DFT results

- Mg₂LiGe [F4̄3m]: PBEsol average volume per atom 18.5 Å3/atom
- Tl₂As₂SnS₆ [P3̄], +1% uniaxial strain parallel to [0001]: PBE electron effective mass 0.53 m_0
- Ag₂TaNbO₆ [Fm3̄m]: PBEsol ΔH_f -1.95 eV/atom
- MgCdW2O8 [P2], +3.6% uniaxial strain along [001]: PBE average volume per atom 12.4 Å3/atom
- NaNbO₃ [R3c]: PET-OMat-S (machine-learned potential) average volume per atom 12.6 Å3/atom; vs measured: volume 11.93 Å³/atom (84 K, diffraction)
- AgBiO2 [P4mm]: PBE+D3(BJ) ΔH_f -0.57 eV/atom
- LuYFe₄ [F4̄3m]: PET-OMat-S (machine-learned potential) ΔH_f -0.10 eV/atom
- CaFeO2 [P4/mmm]: PBEsol total magnetic moment per atom 0.69 μB per atom
- AgGaV₂O₆ [P4/mmm]: PBE+U calculated band gap 0.00 eV
- ZrVMoSi6 [P2]: PBEsol average volume per atom 14.0 Å3/atom
- Al₃GaN₄ [P3m1], [11̄00], [0001] shear strain component = +3%: HSE06@PBE calculated band gap 4.43 eV; vs measured: Al3GaN4 (alloy, P63mc): band gap 5.2 eV (film, doped, 295 K, photoluminescence)
- InGaSe₂, two-dimensional crystal, under an in-plane biaxial strain of +0.75%: r2SCAN strain energy E_s 0.846 meV/atom, average in-plane stress (tensile positive) 0.614 N/m
- Mg₂HgSeTe₂ [I4̄m2]: PBEsol minimum optical phonon frequency ω_min at the Γ point (imaginary modes negative) 28.51 cm-1
- 2H-SiGe, (112̄0) plane strained biaxially by +2.4%: Tersoff (force field) strain energy E_s 13.60 meV/atom, average in-plane normal stress (+ tensile, − compressive) 4.109 GPa
- Hf3C2 [P63/mmc], at 8 GPa: PBEsol calculated band gap 0.00 eV
- ThB₆ [Pm3̄m], (001) plane strained biaxially by -1.6%: r2SCAN crystal density 7.326 g/cm^3, mean nearest-neighbor separation 1.801 Å, minimum distance from B to its nearest neighbors 1.597 Å, maximum distance from B to its first-shell neighbors 1.747 Å, out-of-plane strain normal to (001) 0.233 %; vs measured: unstrained ThB6 (CaB6 type, Pm-3m): density 7.12 g/cm³ (X-ray density)